H4FeO2Cl2 [C2/m] was studied in DFT-PBE (remark: doubtful), where its unit-cell edge length a equals 8.013 Å. Experimentally, it has a = 7.352, b = 8.561, c = 3.637 Å (298 K, X-ray powder diffraction, on the paper's own axes).
Within PW91, a 2D form of H2MnO2 (-1% in-plane biaxial strain) is found to have a magnetic moment per atom of 1.00 Bohr magnetons per atom.
ordered Ta0.75Nb0.25C [Pmm2, orthorhombic] was studied in PET-OMat-S (machine-learned potential), where its formation energy per atom equals -0.21 eV atom⁻¹.
Within DFT (r2SCAN), ordered Na0.4Li0.6F [I4/mmm, tetragonal] (remark: doubtful: it includes the strain energy of another functional's geometry) is found to have a formation energy per atom of -3.06 eV atom⁻¹.
Within PET-OMat-S+D3(BJ) (machine-learned potential), indium(II) sulfide [R3m, rhombohedral] is found to have a lowest optical phonon frequency at Γ (imaginary shown as negative) of 44.26 cm^-1.
Within DFT (LDA), RuNi2Al6 [P-3m1, trigonal] (remark: without LO-TO splitting) is found to have a maximum zone-center phonon frequency (no LO-TO splitting) of 328 cm^-1.
Within PBE0@PBE, BaAl2SnO6 [R3, rhombohedral] (keeping the PbAl2SnO6 lattice) is found to have a theoretical smallest valence-to-conduction band gap at the same k-point of 4.069 eV.
Within DFT-PBE, ordered In0.5Ga0.5Te [I4/mcm, tetragonal] ((001) biaxial strain, ε = +3.6%) is found to have a theoretical band gap Eg of 0.00 eV.
Within PBE+U, Sr2CrAs2O9 [P21/m, monoclinic] is found to have a magnetic moment per atom of 0.14 Bohr magnetons per atom.
In4B2N3P3 [P3m1, trigonal] was studied in rev-vdW-DF2, where its density equals 5.331 g/cm³, its mean nearest-neighbour (NN) spacing equals 2.083 Å, its unit-cell edge length a equals 3.257 Å, its unit cell dimension c equals 20.88 Å and its average distance from the In site to its first coordination shell equals 2.736 Å.
Within DFT-PBE, Ca3Ag3P2As [P-6] (remark: doubtful: it includes the strain energy of another functional's geometry) is found to have a formation energy per atom of -0.76 eV atom⁻¹.
α′-CoFe (+2% (001) biaxial strain, out-of-plane dimension fixed) was studied in DFT-PBE, where its magnetic moment per atom equals 2.28 Bohr magnetons per atom. Measurements on unstrained CoFe (ordered CsCl type, Pm-3m) find a saturation moment per atom of 2.5 μB (298 K, atomically ordered, approximate value).
CdAlGaS4 [P2, monoclinic] (+2% [100] uniaxial strain) was studied in HSE06@PBE, where its theoretical smallest valence-to-conduction band gap at the same k-point equals 3.346 eV.
A 2D form of MoSSe (uniaxial strain εyy = +1.5%, y in-plane and ⊥ shortest lattice vector) was studied in DFT-PBE (remark: doubtful), where its electron affinity χ equals 4.52 eV.
NaNbS2 [P63/mmc, hexagonal] ((11-20) biaxial strain, ε = +1.5%) was studied in DFT-PBEsol, where its theoretical band gap Eg equals 0.52 eV.
LuGdO3 [P3m1, trigonal] (keeping the LaGdO3 lattice) was studied in LDA (VWN), where its theoretical band gap Eg equals 2.74 eV.
GeSi4 [R3m] (-2.25% uniaxial strain along [11-20]) was studied in DFT-PBEsol, where its average Poisson strain equals 0.472 %.
Within PET-OMat-S (machine-learned potential), Sc2InGa3N6 [Pm, monoclinic] ((010) biaxial strain, ε = +0.75%) is found to have a volume per atom of 11.1 Å³/atom.
Nb3VCN3 [Pmm2, orthorhombic] was studied in DFT-PBE, where its volume per atom equals 10.5 Å³/atom.
Within DFT (r2SCAN), Na2SnBr3I3 [Fmm2] (remark: doubtful) is found to have a harmonic mean of the directional hole effective masses of 1.201 m_e.
Within MACE-MPA-0 (machine-learned potential), CsBaBr3 [Pnma, orthorhombic] is found to have a formation energy per atom of -2.21 eV atom⁻¹.
Within DFT (LDA), BaSnO2 [P4mm] (remark: doubtful: it relaxed to a cell whose proportions differ from the given one's by over 8%) is found to have a volume per atom of 17.4 Å³/atom.
Within DFT-PBEsol, InAlN2 [P3m1] (+3% uniaxial strain along [0001]) is found to have a theoretical smallest valence-to-conduction band gap at the same k-point of 0.400 eV. When Al0.5In0.5N (alloy, wurtzite, P63mc) is measured, the optical gap is 2.56 eV (film, sputtered on sapphire, degenerate n-type 10^20-10^21 cm-3, Burstein-Moss shifted).
Zr2TiC3 [P-3m1] was studied in DFT-PBE, where its ρλ along the c-axis equals 25.25 10⁻¹⁶ Ω m².
Within PET-OMAD-S (machine-learned potential), ordered W0.5Mo0.5SiC2 [P3m1, trigonal] is found to have a formation energy per atom of 0.19 eV atom⁻¹.
TiGeSi2O8 [P3m1, trigonal] was studied in revTPSS, where its harmonic mean of the directional hole effective masses equals 1.886 m_e.
DyCoSi3 [Pm-3m, cubic] was studied in DFT-PBE, where its formation energy per atom equals -0.38 eV atom⁻¹.
ordered Hf0.5Ti0.5N [C2/m, monoclinic] was studied in DFT-PBE, where its DOS near EF (about ±0.4 eV) equals 0.405 states/eV per atom.
Within PBE+D2, NiCuAl2 [P4/mmm, tetragonal] ((110) biaxial strain, ε = -1.5%) is found to have a DOS near EF (about ±0.2 eV) of 0.229 states/eV per atom and an avg. Fermi velocity vF of 9.217 10⁵ m/s.
Within MACE-MPA-0 (machine-learned potential), ordered Sn0.25Ge0.25Si0.5O2 [C2, monoclinic] ((001) biaxial strain, ε = +2.4%) is found to have a total energy per atom referenced to zero strain of 2.908 meV per atom and a mean in-plane stress (negative in compression) of 1.157 GPa.
Within RPBE, Li3LaBi2 [P-3m1] (+2% biaxial strain in the (0001) plane, other dimensions held) is found to have a lowest optical phonon frequency at Γ (imaginary shown as negative) of 55.77 cm^-1.
Within DFT-PBEsol, scandium orthoaluminate [I4/mcm, tetragonal] is found to have a formation energy per atom of -3.19 eV atom⁻¹.